DFT results

* Ag2 Ge1 S4 Zn1 (Pc): r2SCAN meta-GGA average Ge-site bond length (4 nearest neighbors) 2.232 Å
* Ga4 O8 Si1 (C2/m), +3% equibiaxial strain in (001): r2SCAN meta-GGA static dielectric constant κ 17
* La1 Lu1 O6 Sc2 (P3m1): LDA (VWN) CBM effective mass 1.15 m₀
* B1 In4 Sb5 (Imm2), +1% equibiaxial strain in (001): DFT (PBEsol) (remark: without LO-TO splitting) highest-frequency Γ mode without LO–TO splitting 522 1/cm
* anti-B-sesquioxide-type Mg3N2: optPBE-vdW calculated VBM–CBM gap 1.7 eV; vs measured: Mg3N2 (anti-bixbyite, Ia-3): band gap 2.8 eV
* Cd3ZnSe4 (P-43m): Stillinger-Weber (force field) volume per atom 26 Å³ per atom
* Ag1 O4 Re1 (I-4): DFT (PBEsol) static dielectric constant κ 3
* Ag1 Pd3 Ta2 (P4mm): MACE-MPA-0 (machine-learned potential) volume per atom 16 Å³ per atom
* Au1 Ba1 Ge1 In2 (I4mm): DFT (PBEsol) elastic stiffness constant C33 91.18 GPa, elastic stiffness constant C44 33.76 GPa, intraband plasma frequency ωp (isotropic average) 4.291 eV, intraband plasma energy for polarisation parallel to the basal plane 4.830 eV, Drude plasma energy ħω_p along the c axis 2.929 eV, orientation-averaged ρλ product 20.86 10⁻¹⁶ Ω m²
* As4 Be1 Si2 Zn1 (I-4): DFT (PBEsol) min. optical phonon freq. at Γ (imag. as negative) 91.44 1/cm
* Hg3 Pb4 S6 Se1 (R3m), pressurized to 1 GPa: PET-OMat-S (machine-learned potential) (remark: without LO-TO splitting) highest-frequency Γ mode without LO–TO splitting 259 1/cm
* Mo1 Se4 Ti1 (P-6m2): r2SCAN+rVV10 heat of formation -0.9 eV/atom
* Cd3HgS2Te2 (P3m1), +2% uniaxial strain along [0001], other dimensions held: HSE06 hybrid DFT (remark: doubtful: the gap is so narrow that the bands may be crossed or inverted) calculated Eg^dir 0.129 eV
* ZrInZn2 (P4/mmm): DFT (PBEsol) ρλ figure of merit for basal-plane transport 18.07 10⁻¹⁶ Ω m², ρ × λ parallel to the c axis 13.74 10⁻¹⁶ Ω m², VRH Poisson's ratio 0.243, longitudinal sound velocity vl (polycrystalline) 4.916 km/s, transverse elastic wave velocity in the polycrystal 2.865 km/s, θD from elastic constants 363.2 K
* Sr2BrCl3 (P-4m2): PET-OMAD-S (machine-learned potential) volume per atom 29 Å³ per atom
* SiGe (P3m1), +3% biaxial strain in the (0001) plane: GFN1-xTB (tight binding) min. optical phonon freq. at Γ (imag. as negative) 49.50 1/cm
* Ca2 La1 O6 Ta1 (R-3): DFT (PBEsol) heat of formation -3.2 eV/atom
* C1 N1 Ru2 Ti2 (Imm2): PET-OMAD-S (machine-learned potential) B0 196 GPa
* MgZn3Se3Te (Pmm2): rMS-RPBEl volume per atom 26 Å³ per atom
* cubic TiS2 (Fd-3m), -2.25% biaxial strain in the (110) plane: DFT-LDA volume per atom 17 Å³ per atom; vs measured: unstrained TiS2 (C2/m): volume 39.12 Å³/atom (diffraction)
* wurtzite GaP (P63mc), -0.75% biaxial strain in the (10-10) plane: GFN1-xTB (tight binding) total energy per atom referenced to zero strain 1.150 meV atom⁻¹, ⟨σ∥⟩ (tension positive) -1.102 GPa
* Ag1 Mn1 Se2 (I-42d): HSE06 hybrid DFT (remark: not the ground state; doubtful) volume per atom 26 Å³ per atom
* K3 Rh3 Se1 Te5 (Cm): DFT (PBEsol) (remark: doubtful) static dielectric constant κ 18
* Be1 Cd2 S3 (I-4m2): DFT (PBEsol) volume per atom 21 Å³ per atom